First-principles data

learned potential, on a structure that it relaxed and DFT didn't predicts that the (101̄0) facet of hexagonal V₃SiC₂ [P6₃/mmc, #194] (slab: large) has an E_ads(O) from an ML potential on its own relaxed geometry without DFT relaxation of -1.176 eV. r²SCAN+rVV10 gives orthorhombic Pr₃NSe₃ [Pnma, #62] (remark: 4f levels left out) a calculated E_g of 1.27 eV. r2SCAN gives triclinic Tc₄Fe₃Ga₂ [P1̄, #2] a mean atomic volume of 13.3 A^3/atom. r2SCAN gives delafossite AgScO₂ [R3̄m, #166] a theoretical density of 5.57 g/cm3, an energy above the convex hull of competing phases of -31 meV/atom and a crystal binding energy relative to isolated atoms of 5.63 eV atom⁻¹. r2SCAN predicts that the (0001) facet of rhombohedral CsAg [R3̄m, #166] has a H₂O adsorption energy (r2SCAN) of -0.33 eV, a NH₃ adsorption energy (r2SCAN) of -0.25 eV and an E_ads(H₂O) − E_ads(NH₃) (r2SCAN) of -0.076 eV. r²SCAN+rVV10 gives rhombohedral Sc₄Sb₃S [R3̄m, #166] a mean atomic volume of 23.1 A^3/atom. r2SCAN gives monoclinic Lu₂Fe₂P₂N [C2/m, #12] (remark: the magnetic order is undecided) a largest local moment of 2.65 Bohr magnetons, a spontaneous magnetization of 0.69 T, a magnitude of the spin polarisation P at the Fermi energy of 27 % and a min(E_non-FM) − E_FM of 3 meV per magnetic atom. r²SCAN+D4 predicts that the (201) facet of monoclinic GeNbTe₆ [C2/m, #12] has a workfunction of 4.24 eV. r²SCAN+D4 gives rhombohedral SnAsTe₃ [R3m, #160] a formation energy from the elements of -0.09 eV atom⁻¹. r²SCAN+rVV10 gives orthorhombic La₄Bi₂S₉ [Pnma, #62] a mean atomic volume of 24.6 A^3/atom. r2SCAN predicts that the (101̄2) facet of hexagonal MnNiGa [P6₃/mmc, #194] has a r²SCAN adsorption energy of H of -0.64 eV, a r²SCAN adsorption energy of Cl of -1.67 eV and a r2SCAN adsorption energy of H relative to that of Cl of 1.03 eV. r2SCAN gives the (213̄1) facet of hexagonal Zr₃Ti₂Ga₃ [P6₃/mcm, #193] a workfunction of 4.01 eV. r²SCAN+rVV10 predicts that triclinic RuIn₃Al₈Sb₁₂ [P1, #1] has a theoretical density of 4.88 g/cm3, an energy above the convex hull of competing phases of 142 meV/atom and a crystal binding energy relative to isolated atoms of 3.38 eV atom⁻¹. an optimally tuned hybrid (PBE-based, with a spin-orbit correction) gives kyawthuite (bismuth antimonate) a calculated E_g,dir − E_g,fund (OT hybrid functional) of 0.09 eV. r2SCAN gives monoclinic Ca₇Sn₁₆TcO₃₂ [Cm, #8] (remark: the magnetic order is undecided) a total magnetic moment per atom of 0.09 μB/atom. an independent-particle absorption spectrum (r²SCAN+rVV10, shifted to HSE06's gap) predicts that orthorhombic Rb₂LiPO₄ [Cmc2₁, #36] (gap: HSE06, wavelength: 589, thickness: 500) has a calculated absorption onset relative to the band gap of 1.37 eV, an optical constant n at 589 nm of 1.59 and a Δn at 589 nm of 0.008. RPBE predicts that the (112) facet of orthorhombic NbCo₂B₄ [Immm, #71] has a DFT-RPBE adsorption energy E_ads of H of -0.37 eV, an adsorption energy of OH calculated with the RPBE functional of -0.61 eV and a RPBE adsorption energy difference ΔE_H − ΔE_OH of 0.24 eV. r2SCAN gives the (111) facet of monoclinic Sr₂GaRuO₆ [C2/m, #12] a γ_surf of 1.34 J/m^2. HSE06 gives ilmenite-type magnesium metagermanate a HSE06 Fermi surface complexity factor for electrons of 1, a smallest principal electron effective mass (HSE06) of 0.34 m0, a m_e* (HSE06, heaviest direction) of 0.39 m0, an assured electron Fermi-surface complexity factor N_v*K* at the HSE06 level of 1, an assured DOS mass m_d* for electrons from HSE06 of 0.35 m0 and a smallest HSE06 direct gap between the first and second conduction bands near the band edge (up to 5 eV) of 3.11 eV. r²SCAN+rVV10 predicts that cubic barium fluoride [Fm3̄m, #225] has a K_0 of 64 GPa. In experiments on it, the bulk modulus is 58.1 GPa (298 K, ultrasonic pulse superposition). r2SCAN predicts that TiTa63N64 [Fm-3m] has a calculated E_g of 0.00 eV. r2SCAN gives TbPt2CuGa2 [Cmmm] a mean atomic volume of 16.9 A^3/atom. the study of a defect (r²SCAN, against HSE06's band edges) gives a Cu-on-Sr substitution (Cu_Sr) in trigonal BaSr₂O₃ [P3̄m1, #164] an energy of formation of the defect with the Fermi energy at the gap centre, in the growth limit that favours it of 1.89 eV and a defect formation energy at mid-gap on the lowest-energy site under the most favorable growth conditions of 1.89 eV. r2SCAN predicts that the (100) surface of GeSeS [P21/c] has a γ_surf of 0.04 J/m^2.